Calculated properties

r2SCAN+rVV10 predicts that CdZn₃Ga₄Sb₄Te₄ (space group Pm) has a calculated band gap of 0.81 eV. the study of adsorption in HSE06 (starting from r2SCAN's structures) predicts that the (2-11) facet of Sc₆HfNb₅O₂₄ (space group P-1) has a ΔE_H* (HSE06) of -3.01 eV. HSE06, of the electrons alone, at long wavelengths gives Dy2MgGeO6 (space group P21/c) a birefringence magnitude of 0.035 and an index of refraction of 1.944. r2SCAN+U predicts that La4Ni3O8 (space group I4/mmm) has a volume of 13.9 Å3/atom. Measurements on La4Ni3O8 (I4/mmm) find a volume of 13.72 Å³/atom (diffraction). r2SCAN gives Ba₁₆Hf₁₅TeO₄₈ (space group R3m) a volume of 14.7 Å3/atom. r2SCAN predicts that manganese monoxide (space group P4₂/mnm) has a calculated smallest valence-to-conduction band separation at the same k-point of 0.73 eV. r2SCAN predicts that the (111) facet of CoAl₂ (space group Fm-3m) (spin polarization neglected) has a work function φ of 4.30 eV. rev-vdW-DF2 gives HfZrSe₄ (space group P2/m) a density ρ of 6.48 g/cm^3 and a ΔE vs. competing phases of 0 meV/atom. r2SCAN predicts that YCuOBr₂ (space group P4/nmm) has a net magnetization of 0.00 μB/atom. r2SCAN gives the (0001) facet of Zr₁₂PtC₈Bi₈ (space group R-3m) a work function φ of 4.20 eV. r2SCAN gives the (211) facet of SrLa₂Y₂Al₂SiO₁₂ (space group I4₁/acd) a γ_surf of 1.58 J m⁻². r2SCAN gives Ce₂OsIr₃ (space group R-3m) a density ρ of 15.91 g/cm^3, an E_coh of 6.89 eV/atom and a D(EF) of 1.51 per eV per atom. r2SCAN+rVV10 predicts that CsTh2As3 (space group P-3m1) has an elastic shear modulus of 27 GPa and an elastic modulus of 69 GPa. r2SCAN gives Ti₈Ta₂₄CuHg₇ (space group P4mm) a density ρ of 14.28 g/cm^3, a ΔE vs. competing phases of 32 meV/atom, an E_coh of 5.91 eV/atom and a D(EF) of 0.93 per eV per atom. r2SCAN gives Sc₂CuAu (space group Fm-3m) a net magnetization of 0.00 μB/atom. r2SCAN predicts that GaTi₂CO₂ (space group R-3m) has a heat of formation of -1.90 eV/atom. r2SCAN gives the (011) facet of CoNiSi₂ (space group Pmn2₁) a γ_surf of 2.30 J m⁻². HSE06 predicts that Ti₃O₃N₂ (space group C2/m) has a calculated band gap of 2.99 eV. r2SCAN gives Mg₂B₃C₃ (space group P6₃/mcm) a heat of formation of -0.14 eV/atom. r2SCAN predicts that the (111) surface of ErPt3 (space group Pm-3m) has a γ_surf of 1.81 J m⁻². HSE06 predicts that K₃HgInTeS₃ (space group P2₁/c) has a calculated smallest valence-to-conduction band separation at the same k-point of 2.39 eV and a calculated band gap with SOC of 2.23 eV. optB88-vdW gives 2H-niobium(IV) selenide (space group P6₃/mmc) a heat of formation of -0.88 eV/atom. PBEsol predicts that Co₂Ni₃Pt₆ (space group I4/mmm) has a maximum local magnetic moment of 1.93 Bohr magnetons, a saturation magnetization of 0.65 T, an absolute spin polarisation at the Fermi level of 57 % and an energy gain of the FM state over the most stable alternative spin configuration of 8 meV per magnetic atom. the study of a defect (r2SCAN+rVV10, against HSE06's band edges) gives an interstitial H atom (Hᵢ) in copper tantalum telluride (space group P-43m) an E_form (mid-gap Fermi level, growth conditions favoring the defect) of 1.77 eV.